Relaxed structures from a DFT study of La on Sb's site in Sb2S3 (Pnma)

They can include metastable forms and reference structures, such as a clean host or a free molecule. Learned potentials proposed many of the starting structures, and made any amorphous part.

A periodic cell (LaS36Sb23), relaxed in r2SCAN+rVV10:
60
Lattice="0 0 -11.2231 0 -11.4668 0 -11.522 0 0" pbc="T T T"
La -0.009 -10.671 -10.823
Sb -9.669 -6.962 -10.596
Sb -1.869 -6.96 -10.572
Sb -5.755 -6.847 -10.374
S -9.673 -1.475 -10.221
S -5.783 -1.458 -10.156
S -1.884 -1.489 -10.219
S -9.529 -9.125 -9.396
S -5.766 -9.121 -9.445
S -1.994 -9.126 -9.389
Sb -0.018 -2.621 -8.887
S 0.001 -6.22 -8.778
Sb -7.663 -2.531 -8.847
Sb -3.896 -2.535 -8.82
S -7.661 -6.161 -8.722
S -3.858 -6.181 -8.707
S -0.009 -0.526 -7.473
S -7.72 -0.464 -7.424
S -3.825 -0.466 -7.423
Sb -11.507 -8.17 -7.182
Sb -7.665 -8.161 -7.215
Sb -3.846 -8.19 -7.192
S -5.762 -3.342 -6.763
S -1.916 -3.402 -6.66
S -9.609 -3.405 -6.642
S -9.594 -7.103 -5.907
S -5.744 -7.123 -5.858
S -1.904 -7.115 -5.91
Sb -9.611 -1.13 -5.652
Sb -5.781 -1.108 -5.668
Sb -1.944 -1.137 -5.644
Sb -11.505 -4.523 -4.913
Sb -7.681 -4.54 -4.857
Sb -3.818 -4.548 -4.854
S -0.018 -10.072 -4.556
S -7.698 -10.009 -4.584
S -3.854 -10.007 -4.583
S -3.858 -2.238 -3.955
S -0.005 -2.258 -3.915
S -7.666 -2.235 -3.95
Sb -5.782 -8.902 -3.352
Sb -9.628 -9.018 -3.222
Sb -1.923 -9.016 -3.233
S -9.567 -5.174 -3.158
S -1.936 -5.182 -3.159
S -5.749 -5.144 -3.127
S -9.54 -11.043 -1.76
S -1.997 -11.039 -1.761
S -5.766 -10.948 -1.803
Sb -9.569 -3.154 -1.613
Sb -1.912 -3.166 -1.615
Sb -5.736 -3.145 -1.556
S -7.702 -8.037 -1.045
S -3.831 -8.038 -1.036
S -0.003 -8.046 -0.921
S -11.494 -4.285 -0.395
S -7.659 -4.269 -0.35
S -3.817 -4.271 -0.346
Sb -7.66 -10.292 -0.07
Sb -3.881 -10.298 -0.078

A periodic cell (LaS36Sb23, charge +2), relaxed in r2SCAN+rVV10 with forces of up to 0.11 eV/Å left:
60
Lattice="0 0 -11.2231 0 -11.4668 0 -11.522 0 0" pbc="T T T"
Sb -3.852 -10.159 -11.058
La -11.412 -10.868 -10.515
Sb -5.791 -6.886 -10.535
Sb -1.982 -6.907 -10.45
S -1.869 -1.558 -10.262
Sb -9.581 -6.88 -10.239
S -9.626 -1.645 -10.242
S -5.771 -1.475 -10.21
S -5.76 -9.122 -9.427
S -9.531 -9.133 -9.271
S -2.002 -9.129 -9.319
Sb -0.015 -2.724 -8.854
Sb -7.615 -2.581 -8.863
Sb -3.877 -2.55 -8.864
S -7.748 -6.21 -8.67
S -3.825 -6.201 -8.725
S -11.518 -6.229 -8.612
S -11.507 -0.57 -7.544
S -7.704 -0.499 -7.453
S -3.821 -0.478 -7.466
Sb -3.956 -8.276 -7.29
Sb -11.427 -8.275 -7.155
Sb -7.676 -8.267 -7.044
S -5.736 -3.359 -6.757
S -9.6 -3.417 -6.684
S -1.907 -3.422 -6.716
S -1.944 -7.17 -5.968
S -5.764 -7.079 -5.933
S -9.586 -7.174 -5.832
Sb -9.557 -1.164 -5.673
Sb -1.948 -1.173 -5.691
Sb -5.764 -1.115 -5.694
Sb -11.479 -4.521 -4.919
Sb -7.653 -4.538 -4.879
Sb -3.837 -4.519 -4.883
S -3.892 -10.06 -4.614
S -0.101 -10.028 -4.565
S -7.732 -9.969 -4.527
S -7.671 -2.226 -3.979
S -3.836 -2.212 -3.988
S -11.515 -2.27 -3.929
Sb -2.021 -8.613 -3.794
Sb -5.798 -8.916 -3.309
S -9.552 -5.205 -3.196
S -1.936 -5.188 -3.195
S -5.736 -5.143 -3.161
Sb -9.729 -9.027 -3.116
S -5.691 -10.93 -1.771
S -9.533 -11.093 -1.719
Sb -9.58 -3.215 -1.631
Sb -1.879 -3.223 -1.606
S -1.591 -10.298 -1.488
Sb -5.731 -3.169 -1.534
S -0.432 -8.619 -1.099
S -7.684 -8.058 -0.989
S -3.884 -7.916 -0.882
S -11.489 -4.397 -0.436
S -7.644 -4.326 -0.373
S -3.807 -4.325 -0.346
Sb -7.621 -10.378 -0.145

A periodic cell (LaS36Sb23, charge -2), relaxed in r2SCAN+rVV10 with forces of up to 0.12 eV/Å left:
60
Lattice="0 0 -11.2231 0 -11.4668 0 -11.522 0 0" pbc="T T T"
Sb -7.644 -10.311 -11.212
La -0.025 -10.764 -10.652
Sb -1.896 -6.993 -10.557
Sb -9.683 -6.991 -10.511
S -2.072 -1.351 -10.45
Sb -5.722 -6.888 -10.348
S -9.553 -1.429 -10.332
S -5.715 -1.407 -10.303
S -5.76 -9.133 -9.357
Sb -11.01 -3.313 -9.402
S -9.512 -9.164 -9.312
S -2.005 -9.128 -9.319
Sb -8.113 -3.322 -9.305
Sb -3.849 -2.475 -9.178
S -11.516 -6.263 -8.728
S -7.66 -6.207 -8.674
S -3.845 -6.182 -8.672
S -3.837 -0.446 -7.5
S -0.028 -0.425 -7.532
S -7.704 -0.486 -7.426
Sb -7.655 -8.218 -7.077
Sb -3.839 -8.183 -7.148
Sb -11.503 -8.228 -7.037
S -9.677 -3.359 -6.551
S -5.706 -3.372 -6.583
S -1.904 -3.405 -6.558
S -1.892 -7.08 -5.876
Sb -9.619 -0.982 -5.877
Sb -1.911 -1.024 -5.924
S -9.588 -7.089 -5.85
S -5.739 -7.088 -5.822
Sb -5.902 -1.058 -5.771
Sb -7.624 -4.452 -4.888
Sb -0.046 -4.467 -4.912
Sb -3.87 -4.44 -4.835
S -0.024 -9.963 -4.48
S -7.694 -9.913 -4.495
S -3.842 -9.922 -4.503
S -7.694 -2.169 -3.924
S -11.518 -2.276 -3.739
S -3.805 -2.24 -3.722
Sb -5.754 -8.821 -3.244
S -9.538 -5.165 -3.163
Sb -9.634 -8.942 -3.129
Sb -1.95 -8.903 -3.14
S -1.92 -5.186 -3.084
S -5.814 -5.091 -3.082
Sb -9.615 -3.059 -1.9
S -5.765 -10.914 -1.786
Sb -2.021 -3.052 -1.791
S -9.559 -10.988 -1.684
S -1.954 -10.959 -1.722
Sb -5.732 -3.019 -1.514
S -7.679 -8.046 -0.966
S -3.823 -8.045 -0.969
S -0.003 -8.128 -0.811
S -11.402 -4.312 -0.475
S -7.676 -4.328 -0.371
S -3.868 -4.229 -0.356
Sb -3.85 -10.435 -0.028

A periodic cell (LaS36Sb23), relaxed in r2SCAN+rVV10 with forces of up to 0.12 eV/Å left:
60
Lattice="0 0 -11.2231 0 -11.4668 0 -11.522 0 0" pbc="T T T"
Sb -5.758 -6.933 -10.499
Sb -9.653 -6.871 -10.363
Sb -1.856 -6.869 -10.367
S -9.607 -1.404 -10.193
S -5.785 -1.44 -10.159
S -1.963 -1.402 -10.196
S -5.764 -9.223 -9.584
S -1.928 -9.175 -9.456
S -9.598 -9.172 -9.448
Sb -0.021 -2.486 -8.98
Sb -7.708 -2.541 -8.901
Sb -3.852 -2.538 -8.906
S -7.65 -6.25 -8.703
S -3.875 -6.247 -8.71
S -0.004 -6.221 -8.701
S -7.699 -0.523 -7.375
S -3.845 -0.522 -7.376
S -0.008 -0.476 -7.367
La 0.001 -8.778 -7.257
Sb -7.614 -8.238 -7.103
Sb -3.901 -8.23 -7.109
S -9.618 -3.427 -6.622
S -5.766 -3.422 -6.637
S -1.905 -3.423 -6.623
S -9.475 -7.236 -5.881
S -2.031 -7.237 -5.884
S -5.753 -7.096 -5.831
Sb -9.567 -1.19 -5.575
Sb -5.773 -1.161 -5.647
Sb -1.974 -1.188 -5.582
Sb -11.514 -4.566 -4.885
Sb -7.681 -4.552 -4.871
Sb -3.829 -4.552 -4.863
S -0.004 -10.028 -4.571
S -7.676 -10.047 -4.538
S -3.884 -10.04 -4.532
S -7.681 -2.271 -3.882
S -3.847 -2.271 -3.88
S -0.004 -2.306 -3.871
Sb -9.574 -8.878 -3.324
Sb -1.981 -8.881 -3.331
Sb -5.788 -8.913 -3.246
S -9.596 -5.191 -3.116
S -5.754 -5.18 -3.111
S -1.916 -5.19 -3.117
S -5.773 -10.991 -1.782
S -9.623 -10.947 -1.835
S -1.91 -10.948 -1.829
Sb -9.575 -3.173 -1.598
Sb -5.747 -3.193 -1.555
Sb -1.918 -3.171 -1.598
S -7.706 -8.052 -1.054
S -3.83 -8.047 -1.066
S -0.002 -7.995 -1.008
S -7.663 -4.294 -0.317
S -3.82 -4.288 -0.313
S -11.505 -4.235 -0.321
Sb -7.664 -10.306 -0.063
Sb -3.873 -10.298 -0.062
Sb -0.008 -10.297 -0.147

A periodic cell (LaS36Sb23, charge +2), relaxed in r2SCAN+rVV10 with forces of up to 0.17 eV/Å left:
60
Lattice="0 0 -11.2231 0 -11.4668 0 -11.522 0 0" pbc="T T T"
Sb -9.436 -7.02 -10.535
Sb -5.778 -6.866 -10.484
Sb -1.977 -6.92 -10.394
S -9.61 -1.407 -10.181
S -5.789 -1.421 -10.167
S -1.952 -1.393 -10.199
S -9.606 -9.226 -9.474
S -5.715 -9.173 -9.526
S -1.921 -9.216 -9.461
Sb -0.031 -2.496 -8.97
Sb -7.696 -2.517 -8.873
Sb -3.847 -2.475 -8.872
S -3.932 -6.225 -8.785
S -7.639 -6.298 -8.735
S -0.665 -6.275 -8.042
Sb -3.905 -8.298 -7.383
La -11.423 -8.983 -7.259
S -7.699 -0.517 -7.343
S -3.853 -0.47 -7.342
S -0.012 -0.511 -7.337
Sb -7.598 -8.329 -7.125
S -9.607 -3.435 -6.603
S -5.758 -3.411 -6.617
S -1.925 -3.368 -6.593
S -1.737 -6.957 -6.412
S -5.694 -7.151 -5.952
S -9.458 -7.297 -5.91
Sb -5.785 -1.148 -5.625
Sb -9.564 -1.224 -5.52
Sb -1.978 -1.17 -5.521
Sb -7.688 -4.554 -4.868
Sb -3.847 -4.516 -4.867
Sb -11.514 -4.545 -4.849
S -7.617 -10.04 -4.596
S -3.803 -9.861 -4.575
S -11.521 -9.984 -4.513
S -7.689 -2.288 -3.855
S -3.846 -2.272 -3.835
S -0.008 -2.294 -3.831
Sb -9.556 -8.812 -3.454
Sb -5.739 -8.791 -3.456
Sb -1.912 -8.838 -3.075
S -9.603 -5.217 -3.11
S -5.75 -5.191 -3.123
S -1.913 -5.239 -3.12
S -9.55 -10.943 -1.871
S -1.928 -10.961 -1.818
S -5.772 -10.84 -1.807
Sb -1.906 -3.255 -1.554
Sb -9.598 -3.224 -1.548
Sb -5.752 -3.229 -1.539
S -11.508 -8.067 -1.069
S -3.75 -8.021 -0.997
S -7.771 -7.982 -0.94
S -7.674 -4.335 -0.28
S -3.829 -4.327 -0.286
Sb -11.48 -10.364 -0.167
Sb -7.683 -10.397 -0.152
S -11.504 -4.32 -0.249
Sb -3.899 -10.311 0.001

A periodic cell (LaS36Sb23, charge -2), relaxed in r2SCAN+rVV10 with forces of up to 0.13 eV/Å left:
60
Lattice="0 0 -11.2231 0 -11.4668 0 -11.522 0 0" pbc="T T T"
Sb -3.864 -10.488 -11.202
Sb -7.641 -10.311 -11.204
Sb -5.699 -6.97 -10.496
Sb -1.892 -6.914 -10.386
S -2.072 -1.337 -10.414
Sb -9.614 -6.849 -10.288
S -9.577 -1.352 -10.299
S -5.7 -1.354 -10.299
S -5.768 -9.234 -9.523
S -9.616 -9.17 -9.392
S -1.923 -9.193 -9.409
Sb -11.025 -3.191 -9.402
Sb -8.089 -3.119 -9.352
Sb -3.83 -2.505 -9.232
S -7.65 -6.275 -8.657
S -3.867 -6.253 -8.693
S -0.032 -6.242 -8.691
S -7.737 -0.514 -7.383
S -3.828 -0.489 -7.439
S -0.02 -0.375 -7.382
La -0.012 -8.801 -7.182
Sb -3.902 -8.219 -7.052
Sb -7.604 -8.272 -7
S -5.736 -3.422 -6.563
S -9.677 -3.367 -6.496
S -1.888 -3.41 -6.538
S -2.03 -7.207 -5.864
S -9.48 -7.225 -5.847
S -5.749 -7.046 -5.806
Sb -5.847 -1.092 -5.806
Sb -1.945 -1.08 -5.773
Sb -9.591 -1.019 -5.739
Sb -7.637 -4.47 -4.89
Sb -0.038 -4.494 -4.883
Sb -3.826 -4.474 -4.82
S -7.669 -9.95 -4.475
S -3.884 -9.961 -4.469
S -0.019 -9.94 -4.464
S -7.675 -2.229 -3.825
S -3.836 -2.261 -3.725
S -0.015 -2.296 -3.733
Sb -9.583 -8.809 -3.259
Sb -2.001 -8.792 -3.226
Sb -5.756 -8.836 -3.149
S -9.57 -5.169 -3.127
S -5.793 -5.144 -3.064
S -1.921 -5.179 -3.048
Sb -9.6 -3.052 -1.872
S -5.785 -10.952 -1.761
S -9.606 -10.893 -1.795
S -1.92 -10.901 -1.798
Sb -1.992 -3.05 -1.666
Sb -5.72 -3.068 -1.595
S -3.839 -8.067 -1.002
S -7.694 -8.047 -0.984
S -0.006 -7.999 -0.959
S -11.441 -4.278 -0.431
S -7.7 -4.299 -0.376
S -3.863 -4.256 -0.328
Sb -0.008 -10.305 -0.083

A periodic cell (LaS72Sb47), relaxed in r2SCAN+rVV10:
120
Lattice="0 11.4668 -11.2231 0 -11.4668 -11.2231 -11.522 0 -11.2231" pbc="T T T"
Sb -9.56 -1.155 -28
Sb -11.521 -4.525 -27.274
S -7.606 1.436 -26.96
S -11.521 -2.261 -26.277
S -7.676 -2.258 -26.303
Sb -9.534 2.601 -25.763
S -9.601 -5.183 -25.532
S -9.6 6.257 -25.531
S -9.602 0.53 -24.261
S -5.73 0.511 -24.204
Sb -9.598 -3.163 -24.002
Sb -5.758 -3.18 -23.992
S -7.683 3.435 -23.498
S -7.683 -4.274 -22.731
S -11.52 7.23 -22.726
S -7.68 7.195 -22.747
Sb -7.718 1.189 -22.457
Sb -3.9 1.172 -22.469
Sb -9.596 4.57 -21.725
Sb -5.715 4.562 -21.695
Sb -9.651 -6.86 -21.525
S -9.599 -1.43 -21.384
S -5.755 -1.433 -21.368
S -1.933 -1.397 -21.385
S -9.584 10.069 -21.385
S -9.604 2.302 -20.746
S -5.799 2.281 -20.749
S -9.603 -9.153 -20.587
S -1.922 2.313 -20.59
Sb -11.519 9.014 -20.151
Sb -11.521 -2.537 -20.133
Sb -7.678 -2.537 -20.122
Sb -3.829 -2.515 -20.088
Sb -7.685 8.953 -20.086
S -3.83 -6.245 -19.959
S -7.689 5.221 -19.96
S -7.626 -6.244 -19.876
S -3.895 5.221 -19.876
S -11.521 -0.525 -18.591
S -7.698 -0.513 -18.596
S -3.849 -0.495 -18.572
S 0.001 -0.433 -18.561
S -7.667 10.972 -18.57
La -0.005 2.725 -18.406
Sb -7.729 3.235 -18.407
Sb -7.569 -8.259 -18.302
Sb -3.953 3.21 -18.299
S -9.602 -3.454 -17.824
S -5.761 -3.417 -17.834
S -1.907 -3.388 -17.818
S -5.76 8.049 -17.831
S -9.611 8.079 -17.816
S -9.634 4.331 -17.151
S -9.428 -7.249 -17.068
S -5.641 -7.126 -17.087
S -1.888 -7.136 -17.15
S -2.096 4.22 -17.066
S -5.881 4.341 -17.086
Sb -9.607 -1.18 -16.84
Sb -5.786 -1.151 -16.85
Sb -1.959 -1.157 -16.774
Sb -5.729 10.314 -16.847
Sb -7.686 -4.559 -16.061
Sb -3.841 -4.535 -16.058
Sb -7.678 6.93 -16.057
Sb -3.834 6.907 -16.058
S -3.79 -10.014 -15.759
S -7.732 1.452 -15.76
S -0.002 1.473 -15.762
S -3.917 1.436 -15.735
S -11.519 -2.324 -15.088
S -7.682 -2.289 -15.071
S -3.843 -2.257 -15.081
S -3.835 9.178 -15.067
Sb -5.696 -8.907 -14.47
Sb -1.897 -8.914 -14.498
Sb -9.626 2.553 -14.498
Sb -5.828 2.558 -14.47
Sb -1.992 2.601 -14.534
S -5.736 -5.192 -14.303
S -1.921 -5.183 -14.31
S -5.783 6.275 -14.301
S -1.92 6.258 -14.307
S -1.89 -10.933 -12.984
S -9.632 0.534 -12.983
S -5.796 0.512 -12.979
S -1.923 0.529 -13.036
Sb -9.594 -3.178 -12.806
Sb -5.763 -3.18 -12.77
Sb -1.927 -3.162 -12.779
Sb -1.928 8.291 -12.806
S -3.84 3.435 -12.275
S 0 3.455 -12.275
S -3.82 -8.029 -12.205
S -7.702 3.439 -12.202
S 0.001 -7.981 -12.14
S -3.838 -4.275 -11.508
S -0.001 -4.256 -11.534
S -3.837 7.196 -11.523
Sb -0.003 -10.281 -11.266
Sb -0.002 1.168 -11.335
Sb -7.629 1.172 -11.245
Sb -3.808 1.191 -11.232
Sb -5.804 4.564 -10.47
Sb -1.921 4.569 -10.501
Sb -1.867 -6.861 -10.302
S -1.923 -1.429 -10.162
S -5.763 -1.431 -10.145
S -5.723 2.283 -9.525
S -1.919 2.301 -9.523
Sb -3.84 -2.536 -8.899
S 0.001 5.219 -8.752
S 0 -6.218 -8.64
S -3.819 -0.512 -7.372
Sb -3.792 3.234 -7.185
Sb 0.001 3.22 -7.201
S -1.918 -3.454 -6.598
Sb -1.909 -1.18 -5.616
Sb 0 -4.583 -4.863
S 0 1.457 -4.567

A periodic cell (LaS72Sb47, charge +2), relaxed in r2SCAN+rVV10:
120
Lattice="0 11.4668 -11.2231 0 -11.4668 -11.2231 -11.522 0 -11.2231" pbc="T T T"
S -11.507 -0.5 -29.82
La -11.405 2.503 -29.697
Sb -9.559 -1.209 -28.002
Sb -11.517 -4.542 -27.313
S -7.561 1.41 -27.018
S -11.478 1.468 -27.002
S -11.513 -2.275 -26.314
S -7.681 -2.292 -26.325
Sb -9.521 2.614 -25.911
S -9.61 -5.213 -25.559
S -9.594 6.247 -25.566
S -9.567 0.529 -24.315
S -5.695 0.527 -24.249
Sb -9.614 -3.222 -23.979
Sb -5.762 -3.226 -24.022
S -11.468 -8.024 -23.479
S -7.665 3.406 -23.511
S -7.664 7.195 -22.783
S -7.696 -4.33 -22.737
S -11.505 7.216 -22.749
Sb -11.475 -10.326 -22.626
Sb -11.495 1.129 -22.556
Sb -7.743 1.112 -22.57
Sb -3.862 1.136 -22.508
Sb -9.432 -7.016 -21.79
Sb -5.868 4.551 -21.832
Sb -9.61 4.565 -21.736
S -9.607 -1.451 -21.4
S -5.754 -1.454 -21.411
S -1.923 -1.408 -21.437
S -9.572 10.071 -21.435
S -9.631 2.261 -20.821
S -9.553 -9.182 -20.654
S -5.782 2.31 -20.731
S -1.936 2.273 -20.636
Sb -11.51 8.974 -20.232
Sb -7.671 -2.539 -20.127
Sb -3.826 -2.508 -20.125
Sb -7.671 8.962 -20.144
S -11.52 5.187 -20.009
S -7.74 5.199 -20.023
S -3.99 5.234 -20.025
S -7.554 -6.296 -19.94
S -3.756 -6.259 -19.94
Sb -4.008 3.147 -18.657
S -11.519 -0.509 -18.6
S -7.681 -0.51 -18.624
S -3.835 -0.488 -18.604
S -7.662 10.957 -18.599
Sb -7.765 3.17 -18.469
Sb -11.52 3.186 -18.447
Sb -7.508 -8.316 -18.345
S -9.586 -3.444 -17.85
S -5.747 -3.412 -17.861
S -5.753 8.031 -17.851
S -1.901 -3.397 -17.843
S -9.601 8.039 -17.846
S -1.793 4.445 -17.619
S -5.855 4.285 -17.261
S -9.399 -7.312 -17.164
S -1.868 -7.142 -17.172
S -9.644 4.32 -17.202
S -5.619 -7.147 -17.11
Sb -9.587 -1.179 -16.864
Sb -5.763 -1.142 -16.885
Sb -5.749 10.307 -16.885
Sb -1.945 -1.18 -16.781
Sb -11.508 -4.56 -16.082
Sb -7.664 -4.551 -16.093
Sb -3.818 -4.532 -16.085
Sb -7.699 6.907 -16.094
Sb -3.853 6.932 -16.096
S -7.714 1.471 -15.892
S -3.845 1.619 -15.852
S -3.774 -9.995 -15.808
S -11.511 1.475 -15.822
S -11.514 -2.301 -15.097
S -7.667 -2.291 -15.092
S -3.821 -2.258 -15.098
S -3.842 9.167 -15.068
Sb -5.793 2.647 -14.72
Sb -5.691 -8.9 -14.55
Sb -9.617 2.592 -14.598
Sb -1.875 -8.872 -14.544
S -5.726 -5.193 -14.334
S -1.91 -5.203 -14.336
Sb -1.951 2.616 -14.325
S -5.774 6.247 -14.349
S -1.901 6.225 -14.344
S -9.565 0.545 -13.077
S -1.913 0.492 -13.101
S -5.819 0.633 -13.085
S -1.889 -10.923 -13.046
Sb -9.586 -3.186 -12.844
Sb -5.746 -3.183 -12.811
Sb -1.897 -3.217 -12.767
Sb -1.922 8.26 -12.841
S -3.781 3.419 -12.374
S -0.012 3.404 -12.339
S -3.768 -8.01 -12.182
S -7.737 3.531 -12.173
S -3.833 7.177 -11.551
S -3.826 -4.287 -11.521
S -0.001 -4.329 -11.498
Sb -7.583 1.146 -11.335
Sb -3.815 1.194 -11.266
Sb -1.871 4.54 -10.565
Sb -5.654 4.639 -10.369
Sb -2.024 -6.899 -10.328
S -5.756 -1.41 -10.196
S -1.903 -1.424 -10.187
S -5.659 2.28 -9.601
S -1.908 2.262 -9.596
Sb -3.827 -2.5 -8.919
Sb -0.004 -2.524 -8.895
S -0.701 -6.262 -7.99
S -3.827 -0.488 -7.39
Sb -3.762 3.183 -7.152
S -1.931 -3.402 -6.611
Sb -1.914 -1.151 -5.626

A periodic cell (LaS72Sb47, charge -2), relaxed in r2SCAN+rVV10:
120
Lattice="0 11.4668 -11.2231 0 -11.4668 -11.2231 -11.522 0 -11.2231" pbc="T T T"
Sb -9.56 -1.139 -28.074
S -7.599 1.481 -27.02
S -11.502 -2.258 -26.274
S -7.702 -2.258 -26.304
Sb -9.543 2.641 -25.826
S -9.61 -5.2 -25.589
S -9.604 6.205 -25.488
S -9.608 0.546 -24.361
Sb -9.612 -3.068 -24.338
S -5.733 0.534 -24.283
Sb -5.67 -3.095 -24.014
S -7.694 3.426 -23.557
S -11.493 -4.274 -22.886
S -7.722 -4.285 -22.859
S -7.68 7.199 -22.75
Sb -11.514 1.154 -22.627
Sb -3.975 1.093 -22.483
Sb -7.75 1.172 -22.517
Sb -5.737 4.54 -21.772
Sb -9.599 4.567 -21.752
Sb -9.653 -6.862 -21.552
S -9.616 -1.347 -21.596
S -5.568 -1.345 -21.606
S -1.891 -1.362 -21.415
S -9.593 10.072 -21.375
S -5.828 2.245 -20.82
S -9.612 2.265 -20.828
S -9.607 -9.15 -20.607
Sb -11.071 -3.146 -20.62
Sb -8.135 -3.099 -20.628
S -1.948 2.3 -20.612
Sb -3.877 -2.498 -20.323
Sb -7.694 8.954 -20.089
S -3.81 -6.271 -20.016
S -7.713 5.177 -20
S -7.623 -6.253 -19.934
S -3.932 5.199 -19.941
S -11.477 -0.61 -18.661
S -7.783 -0.6 -18.651
S -3.937 -0.511 -18.621
S -0.035 -0.404 -18.581
S -7.634 10.985 -18.587
La -0.023 2.736 -18.463
Sb -7.75 3.205 -18.4
Sb -7.574 -8.273 -18.335
Sb -3.981 3.199 -18.344
S -9.622 8.114 -17.878
S -5.813 -3.478 -17.788
S -1.931 -3.387 -17.809
S -5.747 8.039 -17.824
S -9.615 -3.497 -17.667
S -5.631 -7.115 -17.152
S -1.885 -7.131 -17.198
S -9.652 4.337 -17.185
S -9.443 -7.245 -17.131
S -2.126 4.227 -17.131
S -5.912 4.35 -17.131
Sb -5.955 -1.154 -16.97
Sb -9.633 -1.067 -17.018
Sb -5.6 10.313 -16.911
Sb -2.126 -1.143 -16.849
Sb -11.498 -4.588 -16.091
Sb -7.726 -4.561 -16.07
Sb -3.924 -4.517 -16.083
Sb -0.1 -4.518 -16.066
Sb -7.603 6.934 -16.083
Sb -3.772 6.91 -16.07
S -3.788 -9.989 -15.803
S -7.753 1.494 -15.777
S -3.94 1.462 -15.777
S -0.024 1.513 -15.811
S -3.86 -2.259 -15.066
S -7.656 -2.345 -14.969
S -3.845 9.162 -15.043
Sb -2.023 2.644 -14.584
Sb -5.683 -8.869 -14.518
Sb -1.907 -8.901 -14.498
Sb -9.637 2.572 -14.494
Sb -5.842 2.569 -14.468
S -5.702 -5.234 -14.283
S -1.904 -5.168 -14.31
S -1.971 6.21 -14.278
S -5.828 6.282 -14.296
S -1.938 0.547 -13.115
S -1.884 -10.952 -13.04
S -9.646 0.534 -13.014
S -5.828 0.496 -13.032
Sb -9.612 -3.204 -12.851
Sb -5.831 -3.183 -12.863
Sb -1.88 8.283 -12.888
Sb -2.026 -3.071 -12.772
S -3.842 3.428 -12.321
S -0.006 3.445 -12.342
S -3.841 -8.039 -12.238
S -0.024 -8.001 -12.18
S -7.702 3.423 -12.233
S -3.838 -4.289 -11.522
S -3.857 7.186 -11.532
S -0.016 7.226 -11.5
Sb -0.032 -10.309 -11.323
Sb -3.744 1.118 -11.275
Sb -7.6 1.158 -11.263
Sb -1.914 4.54 -10.571
Sb -5.751 4.536 -10.532
Sb -1.931 -6.901 -10.383
S -2.123 -1.362 -10.408
S -5.818 -1.395 -10.172
S -5.724 2.27 -9.553
S -1.909 2.255 -9.601
Sb -3.809 -2.534 -9.142
Sb -0.003 9.023 -8.922
S -0.002 5.166 -8.795
S -0.033 -6.205 -8.703
S -3.746 -0.54 -7.422
Sb -3.792 3.22 -7.221
Sb -0.005 3.18 -7.191
S -1.892 -3.524 -6.554
Sb -1.768 -1.179 -5.757
S -0.007 1.508 -4.589
S -0.043 -2.39 -3.752

A periodic cell (LaS36Sb23, charge -2), relaxed in r2SCAN+rVV10 with forces of up to 0.12 eV/Å left:
60
Lattice="0 0 -11.2231 0 -11.4668 0 -11.522 0 0" pbc="T T T"
Sb -7.706 -10.251 -11.157
Sb -5.746 -6.962 -10.488
S -2.103 -1.399 -10.46
Sb -1.922 -6.932 -10.415
S -9.541 -1.464 -10.294
Sb -9.64 -6.557 -10.193
S -5.732 -1.446 -10.235
S -5.794 -9.204 -9.498
S -1.93 -9.212 -9.421
S -9.629 -9.092 -9.429
Sb -10.906 -3.447 -9.405
Sb -7.724 -2.687 -9.176
Sb -3.761 -2.578 -9.166
S -3.87 -6.288 -8.697
S -0.102 -6.269 -8.644
S -7.66 -6.223 -8.604
S -7.697 -0.586 -7.489
S -3.774 -0.559 -7.465
S -11.493 -0.441 -7.401
La -11.513 -8.877 -7.186
Sb -7.635 -8.292 -7.072
Sb -3.903 -8.28 -7.072
S -5.75 -3.473 -6.659
S -9.602 -3.426 -6.572
S -1.828 -3.446 -6.595
S -9.497 -7.275 -5.854
S -2.022 -7.268 -5.888
S -5.763 -7.119 -5.842
Sb -5.712 -1.192 -5.795
Sb -9.59 -1.091 -5.793
Sb -1.876 -1.147 -5.721
Sb -11.521 -4.518 -4.893
Sb -7.614 -4.543 -4.917
Sb -3.736 -4.53 -4.903
S -7.689 -10.038 -4.49
S -3.888 -10.025 -4.505
S -0.032 -9.988 -4.445
S -3.85 -2.259 -3.93
S -11.485 -2.279 -3.843
S -7.619 -2.314 -3.826
Sb -2.001 -8.814 -3.262
Sb -5.793 -8.935 -3.186
Sb -9.576 -8.848 -3.243
S -9.536 -5.208 -3.137
S -5.708 -5.215 -3.133
S -1.913 -5.138 -3.113
S -9.61 -10.907 -1.759
S -1.943 -10.894 -1.777
Sb -9.478 -3.11 -1.831
S -5.787 -10.996 -1.737
Sb -5.693 -3.179 -1.681
Sb -1.99 -3.02 -1.564
S -7.697 -8.035 -1.005
S -3.856 -8.049 -0.984
S -0.026 -7.999 -1.004
S -11.496 -4.283 -0.491
S -7.605 -4.248 -0.387
S -3.801 -4.324 -0.34
Sb -3.838 -10.416 -0.032
Sb -11.504 -10.253 -0.037
